compound & symmetry & system & lab value & method & remark & result \\
\hline
GaNiMg$_{2}$ & P6$_{3}$/mmc & nonmagnetic calculation & - & DFT-r2SCAN & - & volume 16.5 Å³/atom \\
PtHfSi & F$\bar{4}$3m & temperature: 300 & - & Boltzmann equation in PET-MAD, on a structure that the potential relaxed and DFT didn't & - & mean lattice thermal conductivity at 300 K by the Boltzmann equation in a learned potential 29.14 W/(m K); lattice thermal conductivity in its best direction at 300 K by the Boltzmann equation in a learned potential 29.14 W/(m K); lattice thermal conductivity in its worst direction at 300 K by the Boltzmann equation in a learned potential 29.14 W/(m K); ratio of the best direction's lattice thermal conductivity to the worst's at 300 K by the Boltzmann equation in a learned potential 1.00; mean lattice thermal conductivity with one isotope of each element at 300 K by the Boltzmann equation in a learned potential 30.36 W/(m K); mean width of the phonons, as a share of their frequency, at 300 K by the Boltzmann equation in a learned potential 0.18 % \\
Ta9VO25 & I-4 & - & - & a calculation of effective masses (r2SCAN on HSE06's structure, without spin-orbit coupling) & - & density-of-states mass of the electrons 3.83 mₑ; density-of-states mass of the holes 5.50 mₑ; mean hole mass 5.63 mₑ; electrons' least distance to the next band, among the states near their edge 0.17 eV; electron mass in the lightest direction 0.86 mₑ; electron mass in the heaviest direction 17.98 mₑ \\
AlGeS & R-3m & - & - & TASK & - & theoretical excess of the least direct gap over the band gap in TASK 0.80 eV \\
InFe$_{3}$O$_{6}$ & Ia$\bar{3}$ & - & - & r2SCAN+U & - & bulk modulus 197 GPa \\
Rh$_{4}$Cu$_{3}$O$_{8}$ & R$\bar{3}$m & u: 1.0, j: 0.1, double counting: following, bands: r2scan, kelvin: 600 & - & r2SCAN+DMFT at 600 K with U = 1 eV and J = 0.1 eV & - & resistivity's change with a tenth of the assumed scattering rate 83 % \\
RuLiO$_{3}$ & R3c & - & - & DFT-r2SCAN & - & bulk modulus 160 GPa \\
Al$_{4}$Ca$_{3}$ & Immm & - & - & r2SCAN+rVV10 & - & density 2.16 g/cm³; energy above competing phases 56 meV/atom; cohesive energy 3.37 eV/atom; states at Fermi level 0.43 per eV per atom \\
Ta$_{6}$O & P$\bar{1}$ & - & - & DFT-r2SCAN & - & net moment 0.00 μB/atom \\
Tc$_{2}$ReMo & P4$_{2}$/mmc & - & - & DFT-r2SCAN & - & volume 14.9 Å³/atom \\
WNb$_{2}$La$_{2}$BaO$_{12}$ & C2/c & - & - & DFT-r2SCAN & - & volume 14.9 Å³/atom \\
LiBiSe2 & Fd-3m & - & - & DFT-r2SCAN & - & volume 24.4 Å³/atom \\
Sc$_{2}$CF$_{2}$ & P$\bar{3}$m1 & - & - & DFT-r2SCAN & - & energy of formation -2.70 eV/atom \\
GeAs & R3m & - & - & r2SCAN+rVV10 & - & energy of formation -0.04 eV/atom \\
Be$_{4}$TeO$_{7}$ & P6$_{3}$mc & temperature: 300 & - & DFT-HSE06 & - & lattice thermal conductivity in its best direction at 300 K by the Boltzmann equation in HSE06 62.45 W/(m K); mean lattice thermal conductivity with one isotope of each element at 300 K by the Boltzmann equation in HSE06 62.92 W/(m K); share of the heat-carrying phonons' scattering that is by four-phonon collisions at 300 K by the Boltzmann equation in HSE06 2.0 %; free path beyond which half of the heat is carried at 300 K by the Boltzmann equation in HSE06 222.7 nm; lattice thermal conductivity along a at 300 K by the Boltzmann equation in HSE06 62.45 W/(m K); lattice thermal conductivity along b at 300 K by the Boltzmann equation in HSE06 62.45 W/(m K) \\
Al$_{2}$CS & R$\bar{3}$m & - & - & rev-vdW-DF2 & - & energy of formation -0.66 eV/atom \\
RuY$_{4}$Ge$_{8}$ & P$\bar{1}$ & - & - & DFT-r2SCAN & - & shear modulus 58 GPa; Young's modulus 142 GPa \\
ordered Li$_{2}$HfW$_{0.125}$Mo$_{0.875}$O$_{6}$ & R3 & - & - & r2SCAN+U & - & net moment 0.00 μB/atom \\
BiLi$_{2}$SbSeS$_{3}$ & R3m & - & - & DFT-HSE06 & - & theoretical band gap 1.55 eV \\
Ni$_{8}$FeMgHo$_{6}$Sb$_{8}$ & F$\bar{4}$3m & - & - & DFT-r2SCAN & - & bulk modulus 100 GPa \\
SnBi$_{2}$SrS$_{5}$ & P3m1 & - & - & DFT-r2SCAN & - & volume 26.9 Å³/atom \\
Au$_{3}$GdO$_{6}$ & P31m & - & - & DFT-HSE06 & - & volume 13.4 Å³/atom \\
Sr$_{2}$B$_{6}$O$_{11}$ & P2/c & - & - & r2SCAN+rVV10 & without LO-TO splitting & top optical phonon 1570 cm-1 \\
ordered KTl$_{2}$LaSe$_{0.25}$S$_{2.75}$ & Pm & - & - & r2SCAN+rVV10 & - & volume 31.1 Å³/atom \\
Ga$_{3}$La$_{2}$NaGeAs$_{4}$O$_{2}$ & P3m1 & temperature: 300 & - & DFT-r2SCAN & without scattering by electrons & lattice thermal conductivity in its best direction at 300 K by the Boltzmann equation in r2SCAN 7.37 W/(m K); mean lattice thermal conductivity with one isotope of each element at 300 K by the Boltzmann equation in r2SCAN 5.21 W/(m K); lattice thermal conductivity along a at 300 K by the Boltzmann equation in r2SCAN 7.37 W/(m K); lattice thermal conductivity along b at 300 K by the Boltzmann equation in r2SCAN 7.37 W/(m K); lattice thermal conductivity along c at 300 K by the Boltzmann equation in r2SCAN 0.76 W/(m K) \\
AlPt$_{2}$Si$_{3}$ & P$\bar{4}$m2 & - & - & DFT-r2SCAN & - & net moment 0.00 μB/atom \\
Ni$_{8}$LaBa$_{2}$CsP$_{8}$ & P4/nmm & - & - & DFT-r2SCAN & - & energy of formation -0.85 eV/atom \\
Si$_{2}$As$_{2}$O$_{7}$ & P3 & - & - & r2SCAN, static, by perturbation theory & - & largest static d for like polarisations 1.30 pm/V; powder-averaged static d 0.86 pm/V \\
FrH & Fm$\bar{3}$m & - & - & r2SCAN with independent particles and HSE06's gap, at long wavelengths & - & long-wave birefringence by independent particles 0.000; long-wave refractive index by independent particles 1.77 \\
Ti2TcRu & Fm-3m & spin-orbit: if heavy & - & isotropic Eliashberg theory in r2SCAN & - & superconducting temperature by isotropic Eliashberg theory in r2SCAN, with any correction for spin-orbit coupling 0.0 K \\
CuScO3 & R3c & - & - & r2SCAN+U & - & volume 10.4 Å³/atom \\
gadolinium orthoferrite (GdFeO3) & P63cm & - & GdFeO3 (Pnma): highest zone-centre phonon 640.5 cm⁻¹ (powder, 80 K, Raman) & r2SCAN+U & without LO-TO splitting & top optical phonon 709 cm-1 \\